DFT results

When rock-salt LiH is calculated with B3LYP (remark: of the electrons alone, at long wavelengths), the refr. index is 1.92 and the optical birefringence is 0.000. In the lab, it shows a refractive index of 1.9847 (at 589.2 nm, 298 K, prism refraction). We ran PBE on wolframite-type MgWO$_4$ in P2/c, monoclinic (remark: of the electrons alone, at long wavelengths) and found that its refr. index is 2.08 and its optical birefringence is 0.227. Measurements on it find a refractive index of 1.988 (at 633 nm, least principal value, prism coupler). We ran r²SCAN+rVV10 with independent particles and r²SCAN+rVV10's gap on 1T-ZrS$_2$ in P$\bar{3}$m1, trigonal (structure relaxed with r2SCAN+rVV10) (remark: at long wavelengths) and found that its refr. index is 3.02 and its optical birefringence is 0.442. Experimentally, it has a refractive index of 3.14 (at 589 nm, middle principal value). When 3C-GaP (at the r2SCAN geometry) is calculated with r²SCAN with independent particles and G0W0's gap, at 589 nm, the refr. index is 3.20 and the optical birefringence is 0.000. In the lab, GaP (F-43m) shows a refractive index of 3.452 (zincblende, 300 K). We ran PBE+D3 on rutile-type MnF$_2$ (remark: D3 may have made this false; of the electrons alone, at long wavelengths) and found that its refr. index is 1.70 and its optical birefringence is 0.00759. Measurements on it find a refractive index of 1.476 (rutile, single crystal) and a size of the birefringence of 0.029 (at 632 nm). We ran HSE06 on BeAlSiO4(OH) in P21/c (remark: of the electrons alone, at long wavelengths) and found that its refr. index is 1.64 and its optical birefringence is 0.0195. Experiment gives it a refractive index of 1.655 (euclase, single crystal, at 589 nm, single value) and a size of the birefringence of 0.02 (euclase, at 589 nm). We ran revPBE on NaBa$_4$Sb$_3$O$_{12}$ in Im$\bar{3}$m, cubic (remark: of the electrons alone, at long wavelengths) and found that its refr. index is 2.10 and its optical birefringence is 0.000. We ran HSEsol on eulytite (Bi$_4$Si$_3$O$_{12}$) (remark: of the electrons alone, at long wavelengths) and found that its refr. index is 1.94 and its optical birefringence is 0.000. When Bi4Si3O12 (I-43d) is measured, the refractive index is 2.05 (eulytine, at 589 nm).